Simulation summary

## HfZnCu2Se3Te in Cm
GGA-PBEsol results
remark: doubtful
mean electron mass: 0.20 electron masses

## TiNb2Mn3 in P4/mmm, +1.2% uniaxial strain along [001]
PET-OMat-S (machine-learned potential) results
volume: 14.2 Å³ per atom

## In5CuNi2 in Imm2
GGA-PBEsol results
density of states within about 0.2 eV of the Fermi level: 0.457 states/eV per atom

## Al4Pt3Ru in P4/mmm
HSE06 hybrid DFT results
volume: 14.0 Å³ per atom

## MgHgSeTe in R3m
r2SCAN meta-GGA results
remark: without LO-TO splitting
top optical phonon: 288 cm⁻¹

## Lu6P3As2Bi in C2/m
HSE06 hybrid DFT results
computed band gap: 0.00 eV

## germanium dioxide in Pbca
r2SCAN meta-GGA results
mean electron mass: 0.26 electron masses

## Cu3Mo13 in Amm2
HSE06 hybrid DFT results
density of states within about 0.4 eV of the Fermi level: 0.576 states/eV per atom

## Ni5PdPt4 in P4/mmm
GGA-PBEsol results
volume: 12.8 Å³ per atom

## C54-titanium disilicide, +2.25% shear strain between [100] and [001]
BLYP results
computed band gap: 0.00 eV
measured: unstrained TiSi2 (Fddd): band gap = 0 eV (a metal, no gap)

## Fe4MnTi in F-43m
SevenNet-0 (machine-learned potential) results
longitudinal speed of sound in a polycrystal: 4.956 km/s
transverse speed of sound in a polycrystal: 2.742 km/s
elastic Debye temperature: 392.7 K

## Al2CuPt2CoMo2 in P-4m2
PBEsol+DMFT results
largest lasting moment of a d shell in the paramagnet: 0.483 μB
largest instantaneous moment of a d shell: 1.862 μB
mass enhancement of the quasiparticles: 1.384

## Cr2Y2C3 in C2/m
MS-B86bl results
density of states within about 0.2 eV of the Fermi level: 0.628 states/eV per atom

## Y3ScO6 in R3
GGA-PBEsol results
energy of formation: -3.60 eV per atom

## Ga2Co2Se5 in P-3m1, at 3 GPa
DFT-LDA results
spin polarisation near the Fermi level: -19.51 %
largest spin moment on one atom: 0.495 μB

## AuNi3Hf4 in Pm
BEEF-vdW results
density of states within about 0.2 eV of the Fermi level: 0.725 states/eV per atom

## VPd5 in Cmmm
MEAM (force field) results
lowest optical phonon at the zone centre (negative if imaginary): 122.0 cm⁻¹

## WC-type molybdenum monocarbide
PBEsol+SOC results
density of states within about 0.2 eV of the Fermi level: 0.216 states/eV per atom

## VTiZr2S8 in P-3m1, at 1 GPa
PBEsol+DMFT results
largest lasting moment of a d shell in the paramagnet: 0.938 μB
largest instantaneous moment of a d shell: 1.910 μB
mass enhancement of the quasiparticles: 1.834

## In2ScBaO6 in R-3
MACE-MPA-0 (machine-learned potential) results
volume: 16.2 Å³ per atom

## La3GeN in Pm-3m
r2SCAN meta-GGA results
energy of formation: -1.07 eV per atom

## PdPtSi in Amm2, +1.5% uniaxial strain along [100]
PET-OMat-S (machine-learned potential) results
volume: 14.7 Å³ per atom

## rock-salt gallium nitride, -0.75% biaxial strain in the (110) plane
GGA-PBEsol results
computed smallest direct gap: 2.968 eV
measured: unstrained GaN (P63mc): band gap = 3.45 eV (298 K, direct)

## Cr2S3Se in P3m1
rev-vdW-DF2 results
energy of formation: -0.73 eV per atom